First-principles data

According to revPBE, zincochromite (Cr2O4Zn) has a highest Γ-point phonon frequency including LO-TO splitting of 632 1/cm.
According to r2SCAN, HgIn2S4 in #227 has a calculated E_g^dir of 1.15 eV. Measurements on it find a smallest direct gap of 1.75 eV (optical reflection).
According to HSE06, B2CsNbO6 in #31 has a calculated electronic band gap of 5.1 eV.
At the MACE-MPA-0 (a learned potential that was trained on PBE), at its own relaxed structure and not DFT's level, Cr3Si in Pm-3n shows an enthalpy of formation of -0.3 eV/atom. In the lab, Cr3Si (Pm-3n) shows a formation enthalpy of -30 kcal/mol (298 K).
According to rev-vdW-DF2, Hf2InC MAX phase in P63/mmc has a mean atomic volume of 18 Å3/atom.
According to revPBE+D3, BaFe12O19 in P63/mmc (remark: D3 may have made this false; without LO-TO splitting) has a highest-frequency Γ mode without LO–TO splitting of 610 1/cm. Experiment gives BaFe12O19 (M-type hexaferrite (magnetoplumbite), P63/mmc) a highest zone-centre phonon of 720 cm⁻¹ (film, Raman scattering).
According to optB86b-vdW, brucite Mg(OH)2 in P-3m1 has a calculated E_g^dir of 4.45 eV.
At the PBE level, CdSe4SnTl2 in #121 shows a calculated E_g^dir of 0.76 eV. In experiments on it, the band gap is 1.39 eV (optical).
At the PBE level, KNb3O8 in Cmcm (remark: the highest of several in any direction) shows a wavenumber of the LO mode at the zone centre of 964 1/cm.
According to SCAN, CeOs4P12 in #204 has a calculated electronic band gap of 0.4 eV. When it is measured, the optical gap is 0.3 eV (filled skutterudite, optical).
At the RPBE level, Ga3Ge2O10Pr3S3 in #190 shows an enthalpy of formation of -2.0 eV/atom.
At the HSE06 level, AgTi2 in #139 shows a unit-cell edge length a of 2.961 Å and a c of 11.708 Å. In experiments on it, a = 2.95 Å (MoSi2 type (C11b)).
According to r²SCAN+rVV10, 9R-BaO3Ru (remark: without LO-TO splitting) has a highest-frequency Γ mode without LO–TO splitting of 643 1/cm. In the lab, it shows a highest zone-centre phonon of 625 cm⁻¹ (9-layer polytype, single crystal, 300 K, Raman scattering).
At the r²SCAN0 level, cubic CaF3Rb shows a second-order elastic constant C33 of 125 GPa, a second-order elastic constant C44 of 21.3 GPa and a second-order elastic constant C66 of 21.3 GPa.
According to BLYP, FeLa4Sb2Se10 in #57 has a mean atomic volume of 28 Å3/atom. Experiment gives it a volume of 25.19 Å³/atom (293 K, diffraction).
At the r2SCAN level, I3PbTl in #63 shows a mean atomic volume of 42 Å3/atom. Measurements on it find a volume of 40.81 Å³/atom (diffraction).